Hg4Zn4S5Se3 (Cm)
functional: MACE-MPA-0 (machine-learned potential)
ΔHf: -0.4 eV atom⁻¹

ordered Hf0.5Zr0.5N (P-6m2)
functional: PET-MAD-S 1.6 (machine-learned potential)
ΔHf: -2.0 eV atom⁻¹

MgZn2O3 (P3m1), P3m1 order with 17% unlike pairs
functional: PBE
remark: doubtful: it includes the strain energy of another functional's geometry
ΔHf: -1.8 eV atom⁻¹

Ni2Zn3Ge (Fd-3m)
functional: PBE
ΔHf: -0.2 eV atom⁻¹

Sr2Ag2SiGe (Pmm2)
functional: PET-OMat-S (machine-learned potential)
remark: doubtful: it relaxed to a cell whose proportions differ from the given one's by over 8%
ΔHf: -0.4 eV atom⁻¹

SmLaRh2Pt2 (Imm2)
functional: PET-OMat-S (machine-learned potential)
ΔHf: -0.9 eV atom⁻¹

CuZnS2 (P-4m2)
functional: r2SCAN
ΔHf: -0.6 eV atom⁻¹

Pb2HfTiO6 (P4/mmm)
functional: rSCAN
remark: doubtful: it includes the strain energy of another functional's geometry
ΔHf: -2.7 eV atom⁻¹

TaNbW2Si8 (Cmmm), Cmmm order with 50% unlike pairs
functional: PET-OMAD-S (machine-learned potential)
ΔHf: -0.5 eV atom⁻¹

PtPd2NiSi2 (P-4m2)
functional: PBE
remark: doubtful: it includes the strain energy of another functional's geometry
ΔHf: -0.5 eV atom⁻¹

ScBi2AlO6 (R3)
functional: PBE
ΔHf: -2.2 eV atom⁻¹

RuCo2Si6 (Immm)
functional: LDA
remark: doubtful: it includes the strain energy of another functional's geometry
ΔHf: -0.5 eV atom⁻¹

Sn2O3 (Cmcm)
functional: PBE
remark: doubtful: it includes the strain energy of another functional's geometry
ΔHf: -1.4 eV atom⁻¹

TaVS5 (Cmmm)
functional: r2SCAN
ΔHf: -0.5 eV atom⁻¹

ordered Cd0.25Mg0.75O (P-4m2)
functional: r2SCAN
ΔHf: -2.5 eV atom⁻¹

NbSi2CGe2 (P3m1)
functional: PW91
remark: doubtful: it includes the strain energy of another functional's geometry
ΔHf: 0.3 eV atom⁻¹

cubic ReO3
functional: PBE
ΔHf: -1.7 eV atom⁻¹
experimental value: formation enthalpy -1.583 eV/atom (cubic, 298 K)

ordered Mg0.5Hg0.5S (R3m)
functional: PBE
ΔHf: -0.8 eV atom⁻¹

hexagonal Fe2Ge
functional: PBEsol
ΔHf: -0.1 eV atom⁻¹

Ag2AlInTe4 (I-4)
functional: r2SCAN
ΔHf: -0.4 eV atom⁻¹

TiNbC2 (P4/mmm)
functional: LDA
ΔHf: -0.9 eV atom⁻¹

BaSr2Sn3O9 (P4/mmm)
functional: SCAN
remark: doubtful: it includes the strain energy of another functional's geometry
ΔHf: -2.5 eV atom⁻¹

ScB3N4 (Imm2)
functional: rVV10
ΔHf: -0.5 eV atom⁻¹

Re2Mn4O9 (P-3c1)
functional: PBE+U
ΔHf: -1.9 eV atom⁻¹

Cu4AuAgSn4 (Pm)
functional: SevenNet-l3i5 (machine-learned potential)
ΔHf: 0.0 eV atom⁻¹

HfGeO4 (P-4m2)
functional: MACE-MPA-0 (machine-learned potential)
ΔHf: -2.5 eV atom⁻¹

Rb2AgSbO4 (P21/m)
functional: vdW-DF
remark: doubtful: it includes the strain energy of another functional's geometry
ΔHf: -1.3 eV atom⁻¹

ordered Ba0.5Sr0.5Sn3 (Fm-3m)
functional: PBE
ΔHf: -0.4 eV atom⁻¹

PtSi (Pm-3m)
functional: PBEsol
ΔHf: -0.3 eV atom⁻¹
experimental value: PtSi (Pnma): formation enthalpy -120 kJ/mol, or -0.62 eV/atom (298.15 K)

ordered CdS0.25Se0.75 (Cm)
functional: PBE
remark: doubtful: it includes the strain energy of another functional's geometry
ΔHf: -0.6 eV atom⁻¹

WPtS4 (P2/m)
functional: rVV10
ΔHf: -0.4 eV atom⁻¹

ordered Mg0.25Zn0.75O (Cc)
functional: PW91
remark: doubtful: it includes the strain energy of another functional's geometry
ΔHf: -1.8 eV atom⁻¹